Simulation summary

| crystal | space group | case | method | result | experiment |
|---|---|---|---|---|---|
| ScCaSiH | P-6m2, no. 187 | - | PBEsol | lowest optical phonon at the zone centre (negative if imaginary) 114.9 cm⁻¹ | - |
| ordered ZnS₀.₅Te₀.₅ | R3m, no. 160 | -1.5% strain along the [0001] axis, no transverse cell relaxation | GLLB-SC | hole mass (harmonic mean over directions) 0.257 m_e | - |
| MgZn2O3 | I4/mmm | -2.25% uniaxial strain along [001] | MS2 | calculated smallest direct gap 2.954 eV | MgZn2O3 (alloy, P63mc): band gap = 3.99 eV (film, optical transmission) |
| BN | P-6m2, no. 187 | relaxed from P-6m2 | HSE06 | calculated smallest direct gap 5.842 eV | BN (hexagonal (h-BN), P63/mmc): smallest direct gap = 6.45 eV (film, doped, 300 K, photocurrent excitation spectroscopy) |